Within LDA, a nanosheet of tin selenide (SnSe) (remark: without LO-TO splitting) is found to have a top zone-centre optical mode of 200 1/cm.
Within GGA-PBEsol, MoW2Si6 [C222] (uniaxial strain ∥ [001]: -1.5%) (remark: without LO-TO splitting) is found to have a top zone-centre optical mode of 440 1/cm.
Ni2Pd3CoFe2 [Amm2] was studied in EAM (force field) (remark: without LO-TO splitting), where its top zone-centre optical mode equals 258 1/cm.
Zr3Te2S [R32] (+1.6% equibiaxial strain in (0001)) was studied in r²SCAN (remark: without LO-TO splitting), where its top zone-centre optical mode equals 247 1/cm.
Within MACE-MPA-0 (machine-learned potential), ordered Hf0.25Zr0.75S2 [C222] (remark: without LO-TO splitting) is found to have a top zone-centre optical mode of 355 1/cm.
LuPtCu4 [F-43m] was studied in GGA-PBEsol (remark: without LO-TO splitting), where its top zone-centre optical mode equals 342 1/cm.
ordered Cd0.5Zn0.5S0.5Se0.5 [P3m1] (+2.4% equibiaxial strain in (0001)) was studied in Stillinger-Weber (force field) (remark: without LO-TO splitting), where its top zone-centre optical mode equals 416 1/cm.
CoMnBa2O6 [P4/mmm] was studied in SevenNet-0 (machine-learned potential) (remark: without LO-TO splitting), where its top zone-centre optical mode equals 446 1/cm.
Within GGA-PBEsol, CuScOTe [Pmm2] (+2% equibiaxial strain in (001)) (remark: without LO-TO splitting) is found to have a top zone-centre optical mode of 341 1/cm.
Within SevenNet-0 (machine-learned potential), Cu3Mg2O5 [Imm2] (remark: without LO-TO splitting) is found to have a top zone-centre optical mode of 512 1/cm.
RuAl2 [I4/mmm] (at 5 GPa) was studied in TPSS (remark: without LO-TO splitting), where its top zone-centre optical mode equals 461 1/cm.
SbWAs3 [R-3c] was studied in PET-MAD-S 1.6 (machine-learned potential) (remark: without LO-TO splitting), where its top zone-centre optical mode equals 274 1/cm.
Within r²SCAN, WSiC2 [P3m1] (remark: without LO-TO splitting) is found to have a top zone-centre optical mode of 834 1/cm.
Within LDA, ordered BeS0.8Se0.2 [I-4m2] (remark: doubtful; without LO-TO splitting) is found to have a top zone-centre optical mode of 690 1/cm.
Within PET-MAD-S 1.6 (machine-learned potential), MoTa4C5 [R-3m] (remark: without LO-TO splitting) is found to have a top zone-centre optical mode of 619 1/cm.
2H-CuGaO2 [P63/mmc] (+1.6% biaxial strain in the (0001) plane, other dimensions held) was studied in GGA-PBE (remark: without LO-TO splitting), where its top zone-centre optical mode equals 696 1/cm. In experiments on unstrained CuGaO2 (rhombohedral delafossite, R-3m), the highest zone-centre phonon is 729 cm⁻¹ (Raman spectroscopy).
Within GGA-PBE, ordered Mg0.5Cd0.5S0.5Te0.5 [P3m1] ((0001) plane strained biaxially by +3%, remaining dimensions unchanged) (remark: without LO-TO splitting) is found to have a top zone-centre optical mode of 314 1/cm.
Within GGA-PBEsol, WTi [Cmmm] (shear strain of +1.2% between the [010] and [100] directions) (remark: without LO-TO splitting) is found to have a top zone-centre optical mode of 239 1/cm.
ordered Si0.375Ge0.625 [P-43m] was studied in Tersoff (force field) (remark: without LO-TO splitting), where its top zone-centre optical mode equals 439 1/cm.
Within PBE+D3, a nanosheet of cadmium fluoride (CdF2) (remark: without LO-TO splitting) is found to have a top zone-centre optical mode of 305 1/cm.
Within PET-OMAD-S (machine-learned potential), Hf3CN [R3m] (remark: without LO-TO splitting) is found to have a top zone-centre optical mode of 586 1/cm.
ZnMnTe2 [R-3m] was studied in MACE-MPA-0 (machine-learned potential) (remark: without LO-TO splitting), where its top zone-centre optical mode equals 168 1/cm.
Within LDA, alpha′-Ag3In [Pm-3m] (remark: without LO-TO splitting) is found to have a top zone-centre optical mode of 176 1/cm.
Within MACE-MPA-0 (machine-learned potential), AuIrRb4C4 [P-3m1] (remark: without LO-TO splitting) is found to have a top zone-centre optical mode of 1710 1/cm.
rock salt lithium chloride [Fm-3m] (-2% equibiaxial strain in (110)) was studied in LDA (remark: without LO-TO splitting), where its top zone-centre optical mode equals 277 1/cm. In experiments on LiCl (Fm-3m), the highest zone-centre phonon is 201 cm⁻¹ (film, far-infrared transmission).
Within PBE+D3, AgLiClBr [P4/mmm] (remark: without LO-TO splitting) is found to have a top zone-centre optical mode of 164 1/cm.
Within PET-OMAD-S (machine-learned potential), Na2PtO2 [Immm] (+2.4% biaxial strain in the (001) plane, other dimensions held) (remark: without LO-TO splitting) is found to have a top zone-centre optical mode of 544 1/cm.
Within bond-order (force field), CdZnTe2 [P3m1] (remark: without LO-TO splitting) is found to have a top zone-centre optical mode of 225 1/cm.
Within MACE-MPA-0 (machine-learned potential), ordered Hf0.75Zr0.25Se2 [Immm] (remark: without LO-TO splitting) is found to have a top zone-centre optical mode of 209 1/cm.
B3P2As [I-4m2] (-0.5% uniaxial strain along [100]) was studied in GFN1-xTB (tight binding) (remark: without LO-TO splitting), where its top zone-centre optical mode equals 766 1/cm.
Within PET-MAD-S 1.6 (machine-learned potential), Si [Ia-3] (+1.5% biaxial strain in the (001) plane) (remark: without LO-TO splitting) is found to have a top zone-centre optical mode of 440 1/cm. Experimentally, unstrained Si (diamond, Fd-3m) has a highest zone-centre phonon of 519.5 cm⁻¹ (Raman).
HfTiCN [P4/mmm] (+1.5% equibiaxial strain in (001)) was studied in GGA-PBE (remark: without LO-TO splitting), where its top zone-centre optical mode equals 638 1/cm.